vanadium dioxyfluoride (space group Cc, no. 9) | HSE | computed band gap 3.3 eV
BaAs2 (space group Pc, no. 7) | r2SCAN+rVV10 | energy given off on taking up O2 6.48 eV per molecule | mass that the first step takes up as O2 4.8 %
Cs2MnFeCl6 (space group C2/m, no. 12) | r2SCAN+rVV10 | lead of parallel spins over the best other order -43 meV per magnetic atom
Ba3Co2H12 (space group P-3m1) | GGA-PBE | density 4.19 g/cm³ | energy above competing phases -118 meV/atom | cohesive energy 2.94 eV/atom
Pt2SeS (space group P-4m2, no. 115) | r2SCAN+rVV10 | density 10.48 g/cm³ | cohesive energy 4.92 eV/atom
NaVF3 (space group R3c, no. 161), start: HSE06 | G0W0@HSE06 | band gap by G0W0 from HSE06 5.81 eV | least direct gap within one spin by G0W0 from HSE06 5.85 eV | splitting of the conduction edge between the spins by G0W0 from HSE06 0.00 eV | splitting of the valence edge between the spins by G0W0 from HSE06 0.00 eV
Ba4CoFe3O11 (space group P4/mmm, no. 123) | r²SCAN | net magnetic moment 0.9 μB per atom
YFe4Co4Ni4 (space group I4/mmm, no. 139) | r²SCAN | largest atomic moment 2.95 μB | magnetisation 1.49 T | size of the spin polarisation at Fermi level 70 % | lead of parallel spins over the best other order 55 meV per magnetic atom
CsAuP (space group Cmce, no. 64) | r2SCAN+rVV10 | net magnetic moment 0.0 μB per atom
K3BiTe3 (space group P2_13, no. 198) | r2SCAN+rVV10 | volume 39 Å³ per atom [expt.: volume = 39.82 Å³/atom (diffraction)]
LiYbSb (space group F-43m, no. 216) | r²SCAN | formation energy -0.9 eV per atom
Lu3H2Te3F (space group P-6m2) | r2SCAN+rVV10 | density 9.14 g/cm³ | cohesive energy 4.71 eV/atom